{"compound": "WMoO6", "space_group": "P4mm", "system": "at 1.5 GPa", "method": "GGA-PBE", "cell volume per atom [Å³ per atom]": 14.2}
{"compound": "Mg5Cd3S8", "space_group": "P222", "system": "+1% uniaxial strain along [100]", "method": "GGA-PBEsol", "cell volume per atom [Å³ per atom]": 23.4}
{"compound": "ramsdellite MnO2", "space_group": "Pnma, No. 62", "system": "ε_biax = +3% in the (001) plane", "experiment": "unstrained MnO2 (Pnma): volume = 9.96 Å³/atom (diffraction)", "method": "SevenNet-l3i5 (machine-learned potential)", "cell volume per atom [Å³ per atom]": 10.9}
{"compound": "Ca2Co7P4", "space_group": "Pmn2_1, No. 31", "method": "GGA-PBE", "cell volume per atom [Å³ per atom]": 13.1}
{"compound": "Zn3SSeTe", "space_group": "P3m1, No. 156", "system": "ε_biax = +0.75% in the (0001) plane", "method": "PBE+D3(BJ)", "cell volume per atom [Å³ per atom]": 23.5}
{"compound": "Ta2NbN3", "space_group": "P-6, No. 174", "method": "MACE-MPA-0 (machine-learned potential)", "cell volume per atom [Å³ per atom]": 11.4}
{"compound": "CaCo2Si4O12", "space_group": "C2, No. 5", "method": "r2SCAN meta-GGA", "cell volume per atom [Å³ per atom]": 11.2}
{"compound": "KMn11O17", "space_group": "R3m, No. 160", "method": "PBE+U", "cell volume per atom [Å³ per atom]": 13.5}
{"compound": "ZrNbO4", "space_group": "P-4m2, No. 115", "method": "GGA-PBEsol", "cell volume per atom [Å³ per atom]": 10.7}
{"compound": "V4N", "space_group": "Pm-3m, No. 221", "method": "GGA-PBE", "cell volume per atom [Å³ per atom]": 12.2}
{"compound": "Mn3GaN", "space_group": "P4/mmm", "system": "+3% biaxial strain in the (001) plane", "experiment": "unstrained Mn3GaN (Pm-3m): volume = 11.85 Å³/atom (diffraction)", "method": "GGA-PBEsol", "remark": "not the ground state; doubtful: the cells may be in different spin or electronic states, so their differences needn't come from the stated change", "cell volume per atom [Å³ per atom]": 11.0}
{"compound": "K4CuAgP2", "space_group": "C2/m, No. 12", "system": "ε_biax = +1.5% in the (100) plane", "method": "SevenNet-l3i5 (machine-learned potential)", "cell volume per atom [Å³ per atom]": 28.4}